Computed values

In experiments on C18H8N4O2 (C2/m) at ambient pressure, the volume is 10.04 Å³/atom (296 K, diffraction). r2SCAN+D3(BJ) gives C₁₈H₈N₄O₂ (C2/m, monoclinic) (at 1 GPa) an average volume per atom of 9 Å^3/atom.
r2SCAN-L gives Zr₄ZnCdC₂ (P6̄m2, hexagonal) (remark: doubtful: it includes the strain energy of another functional's geometry) an E_form of -0.6 eV atom⁻¹.
rVV10 predicts that Pb3GeSe4 (C2/m) has a bulk modulus of 27 GPa.
r2SCAN predicts that Nb₂Co₂GeSi (Pmc2₁, orthorhombic) (at 4 GPa) has a calculated bandgap energy of 0.0 eV.
rSCAN predicts that HfPtS₄ (C2/m, monoclinic) (remark: doubtful: it includes the strain energy of another functional's geometry) has an E_form of -1.0 eV atom⁻¹.
Measurements on unstrained Rh (Fm-3m) find a band gap of 0 eV (a metal, no gap). HSE06 gives Rh (Fm3̄m, cubic) (-1.2% uniaxial strain along [111]) a calculated bandgap energy of 0.0 eV.
HSE06 gives Ag3HfF7 (Cm) a calculated bandgap energy of 3.5 eV.
PET-OMat-S (machine-learned potential) gives RuPt₃Ni₄Ge₄ (P3m1, trigonal) (remark: doubtful: it relaxed to a cell whose proportions differ from the given one's by over 8%) a bulk modulus of 132 GPa.
LAK gives RaCaScNbO6 (F-43m) (remark: doubtful) a harmonic average of the effective mass of holes over crystal directions of 1.445 m_0.
TASK predicts that NaLuTe₂ (R3̄m, rhombohedral) has a me* of 0.45 m_0.
Measurements on Ag2CO3 (P21/m) find a = 4.852, b = 9.549, c = 3.254 Å (295 K, synchrotron X-ray powder diffraction, on the paper's own axes) and a density of 6.077 g/cm³ (given as specific gravity). PBEsol predicts that Ag₂CO₃ (P2₁/m, monoclinic) has a unit-cell parameter a of 3.131 angstrom, a b-axis length of 9.591 angstrom, a unit-cell parameter c of 4.940 angstrom, a density of 6.201 g/cc, an average nearest-neighbor distance ⟨dNN⟩ of 1.589 angstrom and a cell angle beta (conventional cell) of 95.57 deg.
HSE06 gives MoPtSe₂Te₂ (Cm, monoclinic) a calculated bandgap energy of 0.0 eV.
B3PW91 gives Pb₂AlBiO₆ (I4/m, tetragonal) a calculated min. direct gap of 2.541 eV.
PET-OMat-S (machine-learned potential) predicts that La₂Fe₂CSi₂ (C2/m, monoclinic) has an average volume per atom of 18 Å^3/atom.
PBEsol gives TiPtNiCd (I4̄m2, tetragonal) (on the lattice of TiPtNiZn) a net magnetization of 0.0 μ_B/atom.
rev-vdW-DF2 gives CF₄ (Cmc2₁, orthorhombic) (at 2 GPa) (remark: doubtful) a harmonic average of the effective mass of holes over crystal directions of 5.671 m_0.
Measurements on FeSO4 (Pnma) find a volume of 11.81 Å³/atom (293 K, diffraction). SevenNet-0 (machine-learned potential) gives FeSO₄ (C2/c, monoclinic) an average volume per atom of 15 Å^3/atom.
HSE06 predicts that LaCuGe (P6̄m2, hexagonal) (+0.75% biaxial strain in the (0001) plane) has a calculated bandgap energy of 0.0 eV.
HISS gives TaCo (Immm, orthorhombic) an average volume per atom of 14 Å^3/atom.
r2SCAN+D3(BJ) gives C4H5BrClN3 (P-1) (at 0.5 GPa) (remark: without LO-TO splitting) a highest optical phonon frequency at Γ of 3522 cm⁻¹.
TM gives LaMg₅Ga₂ (Immm, orthorhombic) (remark: doubtful: it includes the strain energy of another functional's geometry) an E_form of -0.3 eV atom⁻¹.
SevenNet-0 (machine-learned potential) predicts that Cs₄PtO₄ (C2/m, monoclinic) (+1.5% biaxial strain in the (001) plane) has an E(ε) − E(0) of 1.790 meV/atom and an average in-plane stress (tensile positive) of 0.716 GPa.
r2SCAN predicts that NaLi₂MoO₄ (I4̄, tetragonal) has a highest spin magnetic moment among all atomic sites of 0.708 Bohr magnetons, a median energy of optical transitions of 7.462 eV and a ΔE relative to the I4̄2m configuration of 26.12 meV/atom.
PBEsol predicts that La₂Fe₄AsPN₂ (Amm2, orthorhombic) (spins ferromagnetic) has an average DOS within approximately ±0.4 eV of the Fermi level of 0.758 states/eV per atom.
GW (G0W0@r2SCAN) gives Cd₂ZnSSe₂ (Cmc2₁, orthorhombic) a calculated bandgap energy of 2.1 eV.
When NaHS (R-3m) is measured, the density is 1.79 g/cm³ (given as specific gravity). HSE06+D3 predicts that NaHS (P4/nmm, tetragonal) has a unit-cell parameter a of 5.318 angstrom, a unit-cell parameter c of 4.062 angstrom, a density of 1.621 g/cc and an average nearest-neighbor distance ⟨dNN⟩ of 1.829 angstrom.
PET-OMat-S (machine-learned potential) predicts that Y2Ni4AlSi3 (P-4m2) (+1.6% biaxial strain in the (001) plane) has an average volume per atom of 15 Å^3/atom.
PET-MAD-S 1.6 (machine-learned potential) predicts that Ru7Pt (Fmm2) has an average volume per atom of 14 Å^3/atom.
r2SCAN gives HfRuNi₄ (F4̄3m, cubic) an average DOS within approximately ±0.2 eV of the Fermi level of 1.103 states/eV per atom, a spin polarization near the Fermi level of -65.16 % and a highest spin magnetic moment among all atomic sites of 0.904 Bohr magnetons.
As measured, GaSb (P63mc) has a band gap of 0.84 eV (nanostructure, monochromated valence EELS onset). HSE06 gives wurtzite GaSb (on the lattice of AlSb) a calculated min. direct gap of 0.370 eV.
rev-vdW-DF2 predicts that InGa₅Te₃Se₃ (Cm, monoclinic) (+0.5% biaxial strain in the (001) plane) has a calculated min. direct gap of 0.710 eV.
PET-OMat-S (machine-learned potential) predicts that Fe₅CoNi₆ (Immm, orthorhombic) has an average volume per atom of 11 Å^3/atom.